First-principles data

[r2SCAN meta-GGA] Y₈Pd intermetallic (P6̄2m), biaxially strained by -1.6% in the (0001) plane: volume = 29.9 Å³ per atom
[HSE06 hybrid DFT] strontium telluride (SrTe₃) (P4̄2₁m): volume = 33.2 Å³ per atom
[DFT (PBEsol)] NaCuPS4 (I-4): volume = 22.4 Å³ per atom
[DFT (PBEsol)] Au₇Mn₂ intermetallic (P3̄1m) (remark: not the ground state): volume = 16.5 Å³ per atom
[HSE06 hybrid DFT] Cd₇STe₆ (R3m): volume = 33.8 Å³ per atom
[r²SCAN+D3(BJ)] CH₄Sb₂Te (P2₁2₁2), P = 0.5 GPa: volume = 24.0 Å³ per atom
[SevenNet-0 (machine-learned potential)] yttrium indium nitride (Y₃In₂N₅) (Immm): volume = 14.2 Å³ per atom
[r²SCAN+rVV10] Ge₂Bi₂S₂Te₃ (R3m), biaxially strained by +1.6% in the (0001) plane: volume = 28.7 Å³ per atom
[rVV10] C₁₀H₂₂ (P1̄), P = 2 GPa: volume = 6.5 Å³ per atom [observed: C10H22 (P-1) at ambient pressure: volume = 7.93 Å³/atom (150 K, diffraction)]
[DFT (PBEsol)] Sc₃Au₂Ga₄ intermetallic (C2/m): volume = 17.8 Å³ per atom
[HSE06+D3] Sn₃Hf₂S₂Se₈ (P3m1): volume = 25.6 Å³ per atom
[MACE-MPA-0 (machine-learned potential)] Mn₃Pb intermetallic (P4mm) (remark: doubtful): volume = 16.2 Å³ per atom
[PET-OMAD-S (machine-learned potential)] Cu₄Zn₃ intermetallic (Immm), P = 5 GPa: volume = 11.7 Å³ per atom
[DFT (PBEsol)] Cu5Zn4Pb (P4/mmm): volume = 13.9 Å³ per atom
[r2SCAN meta-GGA] Sc₂SSe₂ (I4₁md), P = 2 GPa: volume = 31.0 Å³ per atom
[MACE-MPA-0 (machine-learned potential)] IrNi4Ag (P3m1): volume = 12.8 Å³ per atom
[DFT (PBEsol)] Ta₉Ir intermetallic (C2/m), +1% axial strain in the [010] direction: volume = 17.2 Å³ per atom
[PET-OMAD-S (machine-learned potential)] aluminum silicide (Al₆Si₅) (R3̄c), P = 10 GPa: volume = 17.1 Å³ per atom
[DFT (PBEsol)] strontium manganese nitride (Sr₃MnN₃) (P6₃/m), biaxially strained by -0.5% in the (0001) plane: volume = 18.5 Å³ per atom
[r2SCAN meta-GGA] potassium cadmium germanide (K₂CdGe) (Cmcm), P = 1 GPa: volume = 31.9 Å³ per atom
[GFN1-xTB (tight binding)] B₇N₂P₂As₃ (Cm): volume = 10.6 Å³ per atom
[PET-OMat-S (machine-learned potential)] zirconium titanium palladium silicide (ZrTiPd₂Si₂) (R3m), biaxially strained by +0.8% in the (112̄0) plane: volume = 18.0 Å³ per atom
[DFT (PBEsol)] CoRh₆Au intermetallic (P4/mmm) (remark: not the ground state): volume = 13.6 Å³ per atom
[MACE-MPA-0 (machine-learned potential)] MoW₈ intermetallic (I4/mmm): volume = 16.0 Å³ per atom
[DFT (PBEsol)] Ca₂Sr₂SiGe (Imma): volume = 30.6 Å³ per atom
[r²SCAN+D3(BJ)] In3B3N4P2 (Amm2): volume = 15.4 Å³ per atom
[r2SCAN meta-GGA] UPt₂In intermetallic (I4/mmm), biaxially strained by +3% in the (001) plane (remark: doubtful: the run may have ended in a false, metastable or unconverged electronic or spin state): volume = 20.2 Å³ per atom
[r2SCAN meta-GGA] HfFeCd₄ intermetallic (F4̄3m) (remark: not the ground state): volume = 20.0 Å³ per atom
[vdW-DF-cx] silver indium sulfide (AgInS) (Ima2): volume = 25.4 Å³ per atom
[rVV10] C₄H₆I₂N₂Zn (Cmcm), P = 2 GPa: volume = 14.7 Å³ per atom [observed: C4H6I2N2Zn (Cmcm) at ambient pressure: volume = 17.37 Å³/atom (220 K, diffraction)]
[r2SCAN meta-GGA] Sn₈GeSi₇ (P4̄): volume = 27.1 Å³ per atom
[r²SCAN+rVV10] Al2Ga4SbPAs4 (Cm): volume = 23.1 Å³ per atom